| Crystal | Space group | System | measured | Functional | Remark | Result |
|---|---|---|---|---|---|---|
| Ca$_5$Ni$_2$B$_4$N$_6$ | No. 5 | nonmagnetic calculation | - | DFT-PBE | - | heat of formation -0.98 eV/atom |
| LiBF4 | Cmcm | - | - | DD-RSH-CAM | - | computed minimum direct energy gap less the fundamental gap with the dielectric-dependent range-separated hybrid DD-RSH-CAM 0.04 eV |
| Mg$_2$Ir$_3$Ga | No. 164 | - | - | DFT-r2SCAN | - | heat of formation -0.45 eV/atom |
| TiAl2Ge | I-4m2 | no spin | - | DFT-r2SCAN | - | heat of formation -0.36 eV/atom |
| Zr$_3$Ni$_2$S$_2$ | No. 139 | - | - | DFT-r2SCAN | - | net magnetization 0.00 μ_B/atom |
| VNi$_3$B$_4$ | No. 176 | - | - | DFT-PBE | - | average volume per atom 8.6 Å³ per atom |
| Sb$_2$Po$_3$ | No. 166 | - | - | r²SCAN+D4 | - | computed difference between the minimum direct gap and the fundamental band gap of the freestanding monolayer 0.26 eV; monolayer ionization potential 4.58 eV; vacuum level offset ΔE$_{vac}$ between the two sides of an isolated layer 0.00 eV; computed bulk-to-monolayer band-gap widening 0.36 eV; net magnetic moment per unit area of a freestanding monolayer 0 μB per nm² |
| Rb$_2$FeF$_4$ | No. 139 | - | - | DFT-r2SCAN | - | heat of formation -2.76 eV/atom |
| MnCuAlAs$_2$ | No. 115 | - | - | a learned potential, which relaxed it where DFT didn't | - | MLIP-relaxed volume 19.30 Å³ per atom; MLIP formation energy of the MLIP-relaxed structure -0.242 eV/atom; ΔE$_{hull}$ from MLFF-only structural relaxation 156 meV per atom |
| Y$_3$Fe$_2$Co$_7$ | No. 166 | - | - | DFT-r2SCAN | - | density ρ 7.38 g/cm3; signed distance to the hull of all other phases (positive above) 41 meV per atom; E$_{coh}$ per atom 4.68 eV/atom; total density of states (TDOS) at E$_F$ 0.63 per eV per atom |
| TlTaS3 | Pnma | - | - | DFT-r2SCAN | - | density ρ 6.73 g/cm3; signed distance to the hull of all other phases (positive above) -26 meV per atom; E$_{coh}$ per atom 4.74 eV/atom |
| Sr$_2$ErRuO$_6$ | No. 14 | - | ordered moment = 4.59 μB (powder, for Er, 4.2 K, neutron diffraction) | DFT-PBE | 4f moments left out | largest atomic magnetic moment 1.48 Bohr magnetons; saturation magnetization 0.00 T; min(E$_{non}$-FM) − E$_{FM}$ -62 meV per magnetic atom |
| Pb$_2$Sn$_3$Te$_5$ | No. 166 | - | - | DFT-r2SCAN | - | bulk modulus 43 GPa |
| Ge$_2$H$_2$O$_3$ | No. 227 | - | - | r²SCAN+rVV10 | - | average volume per atom 11.9 Å³ per atom |
| Rb3Sb7 | R-3 | - | - | r²SCAN+rVV10 | - | net magnetization 0.00 μ_B/atom |
| FeSbF$_8$ | No. 12 | - | - | DFT-r2SCAN | - | largest atomic magnetic moment 3.79 Bohr magnetons; saturation magnetization 0.00 T; min(E$_{non}$-FM) − E$_{FM}$ -3 meV per magnetic atom |
| Rb$_2$MnS$_2$ | No. 132 | - | - | DFT-r2SCAN | - | net magnetization 0.00 μ_B/atom |
| Se$_6$Br$_4$ | No. 12 | - | - | DFT-HSE06 | - | computed bandgap energy 1.65 eV |
| Pd(BF$_4$)F$_3$ | No. 13 | - | - | DFT-r2SCAN | - | average volume per atom 13.8 Å³ per atom |
| Pd4Sn | I4/m | - | - | DFT-PBE | - | density ρ 11.16 g/cm3; E$_{coh}$ per atom 4.01 eV/atom; total density of states (TDOS) at E$_F$ 0.51 per eV per atom |
| BeAl$_2$S$_4$ | No. 62 | - | - | r²SCANh | - | computed bandgap energy 4.04 eV |
| ZnV$_2$O$_6$ | No. 139 | - | ZnV2O6 (C2): volume = 11.07 Å³/atom (diffraction) | DFT-PBE | - | average volume per atom 27.8 Å³ per atom |
| CrSe | P42/mmc | - | - | DFT-r2SCAN | - | net magnetization 2.00 μ_B/atom |
| Cs4BiBr3 | Imma | - | - | HSE06+D3 | - | net magnetization 0.00 μ_B/atom |